Simulation summary

1. orthorhombic C5H5Br2N (Pca21), pressurized to 4.5 GPa: r²SCAN+D3(BJ) (remark: without LO-TO splitting) highest-frequency Γ mode without LO–TO splitting 3258 1/cm
2. rhombohedral VHfCN (R3m), -0.75% uniaxial deformation along [1-100]: r²SCAN mean atomic volume 10.4 Å3/atom
3. ZrCr2Pd9 (P4/mmm): LDA density of states N(E) averaged over approximately EF ± 0.4 eV 0.912 states/eV per atom, electron spin polarization in an energy window around EF 53.82 %, maximum local spin moment 2.658 μ_B
4. Ga2ScB2N5 (R3m): HSE06 calculated Eg^dir 3.575 eV, median energy of optical excitations 9.086 eV
5. monoclinic C12H6Se6 (C2/c), pressurized to 4 GPa: HSE06+D3(BJ) (remark: doubtful: the cell isn't fully relaxed) calculated band-gap energy 1.29 eV
6. monoclinic strontium molybdate (C2/c), constrained to the HgMoO4 lattice: HSE06 calculated Eg^dir 4.476 eV
7. ZnNbVO6 (Cm): r²SCAN mean atomic volume 11.6 Å3/atom
8. orthorhombic indium gallium antimonide (In5GaSb6) (C222): PET-MAD-S 1.6 (machine-learned potential) formation energy -0.23 eV/atom
9. tetragonal lithium ruthenium oxide (Li4RuO4) (I4/m): PBEsol mean atomic volume 10.1 Å3/atom
10. Sn3Zn4S3Se4 (R3m): PET-OMat-S (machine-learned potential) (remark: doubtful: it relaxed to a cell whose proportions differ from the given one's by over 8%; without LO-TO splitting) highest-frequency Γ mode without LO–TO splitting 304 1/cm
11. monoclinic CuInSeS (C2), ordering with P1 symmetry, 50% of pairs unlike: PBEsol polycrystalline transverse sound velocity 1.994 km/s, Debye temperature derived from elastic moduli 236.9 K
12. trigonal VTi4S6Se4 (P3m1): rVV10 formation energy -1.20 eV/atom
13. rhombohedral nickel titanate (R32), ordering with R32 symmetry, 88% of pairs unlike: HSE06 (remark: not the ground state) calculated band-gap energy 2.99 eV
14. hexagonal zinc telluride (P63/mmc): r²SCAN density of states N(E) averaged over approximately EF ± 0.2 eV 0.267 states/eV per atom, mean carrier speed at the Fermi energy 4.965 10⁵ m/s, E − E(P63mc, form 1) 354.7 meV atom⁻¹
15. In2Te3 (F-43m): HSE06+D3(BJ) (remark: doubtful: the gap is so narrow that the bands may be crossed or inverted) calculated band-gap energy 0.12 eV; vs lab value: In2Te3 (sphalerite, high-temperature, F-43m): band gap = 1.0 eV (298 K, approximate)
16. trigonal gallium aluminum arsenide (GaAlAs2) (P3m1), constrained to the InAlAs2 lattice: rSCAN calculated band-gap energy 0.57 eV
17. Zn5HgSiO8 (Immm): r²SCAN mean atomic volume 10.8 Å3/atom
18. rhombohedral In7NAs3P3 (R3m): PBEsol formation energy -0.08 eV/atom
19. triclinic CdBiAsO5 (P-1), (001) plane strained biaxially by -1.5%: MACE-MPA-0 (machine-learned potential) E(ε) − E(0) 1.986 meV atom⁻¹, direction-averaged in-plane stress σip (positive for tension) -1.397 GPa
20. tetragonal lanthanum tungsten oxide (LaWO4) (I41/a): PET-OMat-S (machine-learned potential) (remark: without LO-TO splitting) highest-frequency Γ mode without LO–TO splitting 747 1/cm
21. rutile MgF2 (P42/mnm): PBEsol mean atomic volume 11.0 Å3/atom; vs lab value: volume = 10.73 Å³/atom (diffraction)
22. tetragonal CsHBr2 (I4/mcm): PBEsol electron effective mass m* 0.35 mₑ
23. Fe3PdNi12 (P4/mmm): optB88-vdW density of states N(E) averaged over approximately EF ± 0.4 eV 1.034 states/eV per atom, electron spin polarization in an energy window around EF -53.78 %, maximum local spin moment 2.825 μ_B
24. monoclinic Mn2Ir intermetallic (C2/m), pressurized to 6 GPa: LDA density of states N(E) averaged over approximately EF ± 0.2 eV 0.972 states/eV per atom
25. orthorhombic InB3N4 (Amm2): PET-OMat-S (machine-learned potential) (remark: without LO-TO splitting) highest-frequency Γ mode without LO–TO splitting 1735 1/cm
26. rhombohedral zirconium niobium oxide (ZrNb3O6) (R-3): MACE-MPA-0 (machine-learned potential) GH 49.01 GPa, Young's modulus E in the Hill approximation 130.0 GPa, single-crystal elastic constant C11 184.5 GPa, single-crystal elastic constant C12 92.03 GPa, single-crystal elastic constant C13 94.93 GPa, single-crystal elastic constant C33 191.3 GPa
27. tetragonal Rb2Cd2AsBi (P4mm): PET-MAD-S 1.6 (machine-learned potential) bulk elastic modulus 22 GPa
28. orthorhombic Hf2TiMo9 intermetallic (Immm): TM density of states N(E) averaged over approximately EF ± 0.4 eV 0.683 states/eV per atom
29. monoclinic V3Rh2 intermetallic (C2/c): HSE06 calculated band-gap energy 0.00 eV
30. tetragonal Y4AuHg intermetallic (P4/mmm), constrained to the Y4AuZn lattice: SCAN+rVV10 density of states N(E) averaged over approximately EF ± 0.2 eV 1.602 states/eV per atom
31. Sn5S2SeTe2 (R-3m), +1.6% biaxial strain in the (0001) plane, other dimensions held: PET-OMAD-S (machine-learned potential) E(ε) − E(0) 4.466 meV atom⁻¹, direction-averaged in-plane stress σip (positive for tension) 1.629 GPa
32. cubic HfCrRuAl intermetallic (F-43m), under biaxial strain of +2.4% in the (111) plane, other dimensions fixed: PBEsol+DMFT maximum long-time d-shell magnetic moment in the paramagnetic phase 3.196 μ_B, largest instantaneous d-shell magnetic moment 3.474 μ_B